{"formula": "Rb2CaZn2S4", "sg": "C2/m", "xc": "HSE06", "computed maximum bandgap in the neighbourhood of the Fermi energy [eV]": 3.444, "computed energy of the lowest unoccupied state relative to the highest occupied state [eV]": 3.444}
{"formula": "MgHg2S3", "sg": "Imm2", "xc": "HSE06", "computed maximum bandgap in the neighbourhood of the Fermi energy [eV]": 1.507, "computed energy of the lowest unoccupied state relative to the highest occupied state [eV]": 1.507}
{"formula": "Li2PbGeCl6", "sg": "R3", "case": "Sb substituting for Ge, 1 in 4", "xc": "TASK", "computed maximum bandgap in the neighbourhood of the Fermi energy [eV]": 3.239, "computed energy of the lowest unoccupied state relative to the highest occupied state [eV]": 0.000}
{"formula": "K2H2VOF5", "sg": "C2/c", "xc": "CAM-B3LYP", "computed maximum bandgap in the neighbourhood of the Fermi energy [eV]": 7.376, "computed energy of the lowest unoccupied state relative to the highest occupied state [eV]": 7.376, "largest local spin magnetic moment μ_spin [Bohr magnetons]": 1.852}
{"formula": "Al4GaB3N8", "sg": "Cm", "case": "neutral Va_N center (site 5 of 8), 48-atom cell", "xc": "GW (G₀W₀@r2SCAN)", "computed maximum bandgap in the neighbourhood of the Fermi energy [eV]": 1.811, "computed energy of the lowest unoccupied state relative to the highest occupied state [eV]": 1.726}
{"formula": "AuGaSe2", "sg": "Cc", "case": "neutral Ga vacancy, 32-atom cell", "xc": "HSE06", "remark": "doubtful: the moment doesn't fit the electron count, so bands are partly filled on this k-mesh", "computed maximum bandgap in the neighbourhood of the Fermi energy [eV]": 1.035, "computed energy of the lowest unoccupied state relative to the highest occupied state [eV]": 0.000, "net magnetic moment of the simulation cell (spin only) [Bohr magnetons]": 0.750, "largest local spin magnetic moment μ_spin [Bohr magnetons]": 0.257}
{"formula": "sodium bismuth titanium oxide (NaBiTi2O6)", "sg": "P4mm", "xc": "HSE06", "computed maximum bandgap in the neighbourhood of the Fermi energy [eV]": 3.898, "computed energy of the lowest unoccupied state relative to the highest occupied state [eV]": 3.898, "experimental value": "Na0.5Bi0.5TiO3 (alloy, R3c): optical gap 3.03 eV (ceramic, direct-gap Tauc extrapolation, UV-visible Tauc plot)"}
{"formula": "FeAsO4", "sg": "C2", "xc": "DD-RSH-CAM", "computed maximum bandgap in the neighbourhood of the Fermi energy [eV]": 7.689, "computed energy of the lowest unoccupied state relative to the highest occupied state [eV]": 7.689, "largest local spin magnetic moment μ_spin [Bohr magnetons]": 4.281, "experimental value": "FeAsO4 (P21/c): ordered moment 4.01 μB (for Fe, 4.2 K, time-of-flight neutron powder diffraction)"}
{"formula": "Ga8Se5S3", "sg": "P3m1", "xc": "HSE06+D3(BJ)", "computed maximum bandgap in the neighbourhood of the Fermi energy [eV]": 1.988, "computed energy of the lowest unoccupied state relative to the highest occupied state [eV]": 1.988}
{"formula": "chalcopyrite MgSiAs2", "xc": "HSE06", "computed maximum bandgap in the neighbourhood of the Fermi energy [eV]": 1.815, "computed energy of the lowest unoccupied state relative to the highest occupied state [eV]": 1.815, "experimental value": "band gap 1.83 eV"}
{"formula": "YWN3", "sg": "Pmc21", "case": "neutral N interstitial, 30-atom cell", "xc": "DSH", "computed maximum bandgap in the neighbourhood of the Fermi energy [eV]": 1.988, "computed energy of the lowest unoccupied state relative to the highest occupied state [eV]": 1.988, "net magnetic moment of the simulation cell (spin only) [Bohr magnetons]": 1, "largest local spin magnetic moment μ_spin [Bohr magnetons]": 0.276}
{"formula": "Zn2Hg2SeTe3", "sg": "Pm", "xc": "HSE06", "remark": "doubtful", "computed maximum bandgap in the neighbourhood of the Fermi energy [eV]": 0.461}